First-principles data

compound; space group; system; observed; method; remark; magnetic moment [μ_B/atom]
CoNi2Ag; R-3m; -; -; DFT-HSE06; doubtful: the cells may be in different spin or electronic states, so their differences needn't come from the stated change; 0.96
SnGeMo₂O₈; Imm2; -; -; BLYP; not the ground state; 0.29
PdFe₄Zr; F4̄3m; -; -; WC; -; 1.36
FePd (iron palladium); I4₁/amd; -0.5% biaxial strain in the (001) plane; unstrained FePd (alloy, Fm-3m): saturation moment per atom 1.685 μB (magnetic induction); DFT (LDA); -; 1.56
AuCoPd₂; P4/mmm; -; -; WC; -; 0.64
Cu₂Ge₃O₈; C2/m; -; -; DFT-r2SCAN; "not the ground state; doubtful: two programs disagree under PBEsol"; 0.15
BaCrF6; R-3m; -; -; HSEsol; -; 0.25
Ni₂PtMnN; P4/mmm; -; -; DFT-HSE06; -; 0.35
Cu3Au-type InNi₃; -; -; -; PBEsol+SOC; -; 0.18
CuNi₇; Fm3̄m; -; -; r2SCAN+rVV10; -; 0.57
GdSeF; P4/nmm; -; -; r2SCAN+SOC; -; 2.33
CrRu2Sn; R-3m; -; -; DFT (LDA); -; 0.00
NiPb₂F₆; P3̄; on the lattice of Sn2NiF6; -; SCAN0; -; 0.22
NiCoP; P6̄2m; on the lattice of RhNiP; -; AM05; -; 0.03
V₂Hf₄CN; P3̄m1; -; -; DFT-HSE06; -; 0.51
VRbI₆; C2/m; -; -; DFT-r2SCAN; doubtful: it relaxed to a cell whose proportions differ from the given one's by over 8%; 0.28
Pr₂LiO₃H; Immm; -; -; DFT-HSE06; -; 0.57
SrRuFeGe2; F222; -; -; BEEF-vdW; -; 0.38
Ni₂Pt₇; P3̄1m; at 2.5 GPa; -; DFT-r2SCAN; -; 0.44
VZrSe₂Te₂; P2/m; -; -; r2SCAN+rVV10; -; 0.22
Ru3PtNi2; P3m1; -; -; PBEsol+SOC; -; 0.17
PtCo₂Ti; P4/mmm; -2.25% biaxial strain in the (001) plane; -; LDA (VWN); -; 0.43
YCo2GeAs; Fmm2; -; -; DFT-PBEsol; -; 0.23
Ba3FeBi2O9; P-3m1; at 6 GPa; -; DFT-r2SCAN; -; 0.30